DFT results

| crystal | symmetry | experiment | theory | remark | result |
|---|---|---|---|---|---|
| Zr9C4O2 | P-3c1, #165 | - | r2SCAN | the magnetic order is undecided | largest atomic magnetic moment 0.06 Bohr magnetons; saturation magnetic polarisation Js 0.05 T; magnitude of the spin polarization at the Fermi level 24 % |
| FeCuSn | P4/nmm, #129 | - | r2SCAN | - | largest atomic magnetic moment 2.85 Bohr magnetons; saturation magnetic polarisation Js 0.00 T; magnitude of the spin polarization at the Fermi level 0.00 %; E(lowest non-FM order) − E(FM) -4 meV per magnetic atom |
| Mn7ZnN2 | P4/mmm, #123 | - | r2SCAN+rVV10 | - | largest atomic magnetic moment 3.86 Bohr magnetons; saturation magnetic polarisation Js 1.12 T; magnitude of the spin polarization at the Fermi level 39 % |
| BaCo2P2 | I4/mmm, #139 | - | r2SCAN | the magnetic order is undecided | largest atomic magnetic moment 0.56 Bohr magnetons; saturation magnetic polarisation Js 0.14 T; magnitude of the spin polarization at the Fermi level 41 %; E(lowest non-FM order) − E(FM) 1 meV per magnetic atom |
| Tb2Co2Al | Immm, #71 | ordered moment = 8.86 μB (for Tb, give or take 0.15, at 2 K, by neutron diffraction, on a polycrystal) | r2SCAN | 4f moments left out | largest atomic magnetic moment 1.19 Bohr magnetons; saturation magnetic polarisation Js 0.00 T; magnitude of the spin polarization at the Fermi level 0.00 %; E(lowest non-FM order) − E(FM) -11 meV per magnetic atom |
| Ta3Co | Pm-3n, #223 | - | r2SCAN | - | largest atomic magnetic moment 0.94 Bohr magnetons; saturation magnetic polarisation Js 0.00 T; magnitude of the spin polarization at the Fermi level 0.00 %; E(lowest non-FM order) − E(FM) -4 meV per magnetic atom |
| NbCoAs | Pnma, #62 | - | r2SCAN | - | largest atomic magnetic moment 0.84 Bohr magnetons; saturation magnetic polarisation Js 0.23 T; magnitude of the spin polarization at the Fermi level 6 %; E(lowest non-FM order) − E(FM) 23 meV per magnetic atom |
| Ba3Sn2 | R-3, #148 | - | HSE06 | the magnetic order is undecided | largest atomic magnetic moment 0.02 Bohr magnetons; saturation magnetic polarisation Js 0.01 T |
| Fe64RhSi63 | Pm-3m, #221 | - | r2SCAN | - | largest atomic magnetic moment 0.69 Bohr magnetons; saturation magnetic polarisation Js 0.00 T; magnitude of the spin polarization at the Fermi level 0.00 %; E(lowest non-FM order) − E(FM) -6 meV per magnetic atom |
| SrLaFeO4 | I4mm | SrLaFeO4 (K2NiF4 type, I4/mmm): ordered moment = 4.96 μB (single crystal, for Fe) | HSE06 | - | largest atomic magnetic moment 3.91 Bohr magnetons; saturation magnetic polarisation Js 0.00 T; E(lowest non-FM order) − E(FM) -205 meV per magnetic atom |
| CaGdO2 | R-3m, #166 | - | BEEF-vdW | - | largest atomic magnetic moment 6.77 Bohr magnetons; saturation magnetic polarisation Js 0.00 T; magnitude of the spin polarization at the Fermi level 0.00 %; E(lowest non-FM order) − E(FM) -22 meV per magnetic atom |
| Ba2CuO3 | Immm, #71 | - | r2SCAN+rVV10 | - | largest atomic magnetic moment 0.41 Bohr magnetons; saturation magnetic polarisation Js 0.00 T; E(lowest non-FM order) − E(FM) -51 meV per magnetic atom |
| FeCo2Pb3 | Pmma, #51 | - | r2SCAN | - | largest atomic magnetic moment 2.92 Bohr magnetons; saturation magnetic polarisation Js 0.60 T; magnitude of the spin polarization at the Fermi level 19 %; E(lowest non-FM order) − E(FM) 36 meV per magnetic atom |
| Eu7Er8TaTe16 | R-3m | - | r2SCAN+rVV10 | 4f moments left out | largest atomic magnetic moment 6.91 Bohr magnetons; saturation magnetic polarisation Js 0.10 T; magnitude of the spin polarization at the Fermi level 3 %; E(lowest non-FM order) − E(FM) -13 meV per magnetic atom |
| Mn2NbS6 | C2/m, #12 | - | r2SCAN | the magnetic order is undecided | largest atomic magnetic moment 2.80 Bohr magnetons; saturation magnetic polarisation Js 0.34 T; magnitude of the spin polarization at the Fermi level 75 %; E(lowest non-FM order) − E(FM) 1 meV per magnetic atom |
| NdDy | R3m, #160 | - | r2SCAN+rVV10 | 4f moments left out | largest atomic magnetic moment 0.24 Bohr magnetons; saturation magnetic polarisation Js 0.01 T; magnitude of the spin polarization at the Fermi level 9 %; E(lowest non-FM order) − E(FM) -22 meV per magnetic atom |
| LaCo4B | P6/mmm, #191 | saturation moment per atom = 0.533 μB (CeCo4B type) | r2SCAN | - | largest atomic magnetic moment 1.93 Bohr magnetons; saturation magnetic polarisation Js 0.64 T; magnitude of the spin polarization at the Fermi level 42 % |
| Mn3Pt | P63/mmc | Mn3Pt (phase not stated): ordered moment = 3 μB (for Mn, 77 K, atomically ordered) | r2SCAN | - | largest atomic magnetic moment 3.95 Bohr magnetons; saturation magnetic polarisation Js 0.73 T; magnitude of the spin polarization at the Fermi level 22 %; E(lowest non-FM order) − E(FM) -209 meV per magnetic atom |
| Sr3Mg8V(PO4)8 | P-3, #147 | - | PBE0 | the magnetic order is undecided | largest atomic magnetic moment 2.36 Bohr magnetons; saturation magnetic polarisation Js 0.05 T |
| K2Mn3F8 | C2/m, #12 | - | r2SCAN+U | the magnetic order is undecided | largest atomic magnetic moment 4.25 Bohr magnetons; saturation magnetic polarisation Js 0.81 T; E(lowest non-FM order) − E(FM) 0.0 meV per magnetic atom |
| TbFe2B2 | I4/mmm | - | r2SCAN | 4f moments left out; the magnetic order is undecided | largest atomic magnetic moment 1.67 Bohr magnetons; saturation magnetic polarisation Js 0.56 T; magnitude of the spin polarization at the Fermi level 12 %; E(lowest non-FM order) − E(FM) 0.0 meV per magnetic atom |
| Ba2CuIrO6 | I4/m, #87 | - | r2SCAN | - | largest atomic magnetic moment 1.09 Bohr magnetons; saturation magnetic polarisation Js 0.00 T; E(lowest non-FM order) − E(FM) -17 meV per magnetic atom |
| Zn15Hf16WO48 | P1, #1 | - | r2SCAN | - | largest atomic magnetic moment 0.91 Bohr magnetons; saturation magnetic polarisation Js 0.02 T; E(lowest non-FM order) − E(FM) 380 meV per magnetic atom |
| La2AlTe | Cmcm, #63 | - | r2SCAN | the magnetic order is undecided | largest atomic magnetic moment 0.10 Bohr magnetons; saturation magnetic polarisation Js 0.00 T; magnitude of the spin polarization at the Fermi level 0.00 % |
| VCu2 | I4/mmm | - | r2SCAN | - | largest atomic magnetic moment 1.30 Bohr magnetons; saturation magnetic polarisation Js 0.00 T; magnitude of the spin polarization at the Fermi level 0.00 %; E(lowest non-FM order) − E(FM) -84 meV per magnetic atom |
| MgVO3 | R-3, #148 | - | HSE06 | - | largest atomic magnetic moment 0.74 Bohr magnetons; saturation magnetic polarisation Js 0.00 T; E(lowest non-FM order) − E(FM) -10 meV per magnetic atom |
| FeIrO4 | Cmmm | - | r2SCAN | - | largest atomic magnetic moment 3.72 Bohr magnetons; saturation magnetic polarisation Js 0.58 T; magnitude of the spin polarization at the Fermi level 29 %; E(lowest non-FM order) − E(FM) 5 meV per magnetic atom |
| CsCl-type ScMg | - | - | r2SCAN | the magnetic order is undecided | largest atomic magnetic moment 0.19 Bohr magnetons; saturation magnetic polarisation Js 0.00 T; magnitude of the spin polarization at the Fermi level 0.00 %; E(lowest non-FM order) − E(FM) -1 meV per magnetic atom |
| Pr3CuSi2 | Pnma | - | r2SCAN | 4f moments left out | largest atomic magnetic moment 0.21 Bohr magnetons; saturation magnetic polarisation Js 0.14 T; magnitude of the spin polarization at the Fermi level 46 %; E(lowest non-FM order) − E(FM) 11 meV per magnetic atom |
| Mg2VO4 | I4_1/amd, #141 | - | r2SCAN | the magnetic order is undecided | largest atomic magnetic moment 0.75 Bohr magnetons; saturation magnetic polarisation Js 0.16 T; E(lowest non-FM order) − E(FM) 0.0 meV per magnetic atom |
| inverse spinel NiFe2O4 | P4_122, #91 | NiFe2O4 (inverse spinel, Fd-3m): ordered moment = 4.86 μB (for Fe, tetrahedral A site, neutron diffraction); NiFe2O4 (spinel, Fd-3m): saturation magnetisation = 0.339 T (290 K) | r2SCAN+U | - | largest atomic magnetic moment 3.94 Bohr magnetons; saturation magnetic polarisation Js 0.32 T; E(lowest non-FM order) − E(FM) -208 meV per magnetic atom |
| Cu3Nb2O8 | P-1, #2 | ordered moment = 0.89 μB (for Cu, the larger of two copper sites' moments, at 1.6 K, by neutron diffraction, on a powder) | HSE06 | - | largest atomic magnetic moment 0.75 Bohr magnetons; saturation magnetic polarisation Js 0.00 T; E(lowest non-FM order) − E(FM) -4 meV per magnetic atom |